[PBE] In2AlPAs2 (space group I-4m2), fixed In2GaPAs2 cell: elastic stiffness coefficient c33 = 84.23 GPa, elastic stiffness coefficient c44 = 40.88 GPa, Poisson's ratio from the Hill-averaged bulk and shear moduli = 0.263, longitudinal sound speed in the polycrystalline material = 4.643 km/s, shear sound speed (polycrystalline) = 2.634 km/s, Debye characteristic temperature from elastic data = 292.2 K
[PBEsol] ordered W0.5Mo0.5S0.5Se1.5 (space group P3m1), +2% (0001) biaxial strain: calculated E_g^dir = 1.257 eV
[PBEsol] HfVSn2S8 (space group C2/m): formation energy per atom = -0.8 eV atom⁻¹
[PBEsol] gallium oxide (space group P-4m2): average volume per atom = 11 A^3/atom [measured: Ga2O3 (C2/m): volume = 10.44 Å³/atom (273 K, diffraction)]
[LDA] Cd3Sc2SiO8 (space group Cm), fixed Cd3Ga2SiO8 cell: calculated E_g^dir = 1.444 eV
[optB86b-vdW] face-centered cubic palladium: DOS within ~0.2 eV of E_F = 2.157 states/eV per atom, Fermi velocity averaged over the Fermi surface = 2.884 10⁵ m/s, Hill-averaged shear modulus G_H = 48.37 GPa, Young's modulus (Voigt–Reuss–Hill average) = 133.7 GPa, elastic stiffness coefficient c11 = 224.4 GPa, elastic stiffness coefficient c12 = 171.3 GPa [measured: shear modulus = 48.1 GPa (293 K), Young's modulus = 112 GPa, C11 = 222.13 GPa (single crystal, 293 K, ultrasonic), C12 = 176.04 GPa (single crystal, 300 K)]
[PBEsol] awaruite (FeNi3), -2% (001) biaxial strain: density = 9.255 g/cm³, mean distance to the closest neighbouring atom = 2.416 Å, shortest Ni nearest-neighbour distance = 2.416 Å, distance from nickel to the furthest atom in its first coordination sphere = 2.469 Å, ε_⊥ (normal to the (001) plane) = 2.223 %
[LDA] Heusler TiCo2Sn (space group Fm-3m): minimum optical phonon frequency ω_min at the Γ point (imaginary modes negative) = 174.6 cm^-1
[PET-MAD-S 1.6 (machine-learned potential)] TaAsCl, two-dimensional (2D) nanosheet, uniaxial ε = +0.8% along the shortest lattice translation: minimum optical phonon frequency ω_min at the Γ point (imaginary modes negative) = 133.5 cm^-1
[MACE-MPA-0 (machine-learned potential)] NbVN2 (space group Pmma): incompressibility = 290 GPa
[rigid-ion Morse (force field)] ordered Zr0.75Ti0.25O2 (space group P-4m2) (remark: doubtful): average volume per atom = 11 A^3/atom
[CHGNet 0.3.0 (machine-learned potential)] rhombohedral indium oxide, +1.5% (0001) biaxial strain: average volume per atom = 13 A^3/atom [measured: unstrained In2O3 (R-3c): volume = 12.61 Å³/atom (diffraction)]
[PBEsol] Hf2TaCN2 (space group Pm): mean distance between the tantalum site and the 6 closest atoms = 2.236 Å
[MACE-MPA-0 (machine-learned potential)] ordered Ga1.5Al0.5O3 (space group R-3): total energy with respect to the R3-ordered phase = 4.075 meV/atom
[PW91] AgCu2In (space group F-43m): DOS within ~0.2 eV of E_F = 0.266 states/eV per atom, Fermi velocity averaged over the Fermi surface = 12.90 10⁵ m/s
[r2SCAN+D3(BJ)] NbWMo2S8 (space group Pmm2): distance from tungsten to the furthest atom in its first coordination sphere = 2.411 Å
[HSE06@PBE] indium phosphate (space group P3121): calculated E_g^dir = 5.106 eV
[PBEsol] iron triantimonide skutterudite, sheared by +3% between the [110] and [001] axes: mean distance to the closest neighbouring atom = 2.506 Å, shortest Sb nearest-neighbour distance = 2.502 Å, distance from antimony to the furthest atom in its first coordination sphere = 2.521 Å
[PBE] NaCu3F7 (space group C2/c), -1.5% biaxial strain in the (010) plane (remark: doubtful): calculated band gap = 0.3 eV
[PBEsol] Cd2ZnTe3 (space group Imm2), +0.75% [001] uniaxial strain: minimum optical phonon frequency ω_min at the Γ point (imaginary modes negative) = 36.16 cm^-1
[PBE] CdNiO2 (space group Fd-3m): formation energy per atom = -0.7 eV atom⁻¹
[HSE06+D3(BJ)] La2TaSbO8 (space group Cm), -1% (010) biaxial strain: calculated E_g^dir = 5.211 eV
[PBEsol] ordered YIn0.5Ga0.5O3 (space group P-6m2), +1% [1-100] uniaxial strain: average lateral strain = -0.350 %
[optB88-vdW] MoReS4, sheet: vacuum work function = 4.8 eV
[PBEsol] Ga3AlN2As2 (space group Cmm2), +1% biaxial strain in the (001) plane: average volume per atom = 16 A^3/atom
[PBEsol] CuFeBr4 (space group Cmmm): calculated band gap = 0.0 eV
[MEAM (force field)] L10 CuNi, +3% [100] uniaxial strain (remark: without LO-TO splitting): highest-frequency Γ mode without LO–TO splitting = 274 cm^-1
[r2SCAN] Li2AsPS6 (space group Cm), +1% biaxial strain in the (100) plane: calculated band gap = 1.8 eV
[PBE0@PBE] zinc blende boron phosphide (space group F-43m): calculated E_g^dir = 4.982 eV [measured: BP (F-43m): smallest direct gap = 4.25 eV (film, photo- and electroreflectance)]
[PBE+D3(BJ)] In2GaSb3 (space group P3m1): incompressibility = 44 GPa
[PBEsol] aluminum arsenate (space group I-4), +1.6% (001) biaxial strain: ε_⊥ (normal to the (001) plane) = -1.163 %
[HSE06@PBE] In2GaAl3N6 (space group Cm), -0.75% biaxial strain in the (001) plane: calculated band gap = 2.6 eV